{"compound": "GaAl6P3As4", "space_group": "Imm2", "method": "MS1", "calculated largest energy gap near the Fermi level [eV]": 1.909, "calculated energy gap between occupied and unoccupied states [eV]": 1.909}
{"compound": "orthorhombic ordered Cd0.75Hg0.25Se", "space_group": "No. 26", "system": "neutral mercury on the cadmium site (Hg(Cd)) (site 1 of 2), 32-atom cell, μi = μi(pure element)", "method": "vdW-DF3-opt2", "remark": "doubtful: it includes the strain energy of another functional's geometry", "ΔEf [eV]": 0.88}
{"compound": "orthorhombic Y6Rh5Ga", "space_group": "No. 71", "method": "MACE-MPA-0 (machine-learned potential)", "lowest q = 0 optical phonon frequency ν_opt (minus sign if imaginary) [cm^-1]": 60.99}
{"compound": "PbCl2-type calcium fluoride", "experiment": "a = 6.018, b = 3.614, c = 7.023 Å (single crystal, single-crystal X-ray diffraction, on the paper's own axes)", "method": "DFT-HSE06", "unit-cell parameter a [Å]": 5.969, "unit-cell parameter b [Å]": 3.596, "lattice parameter c [Å]": 7.011}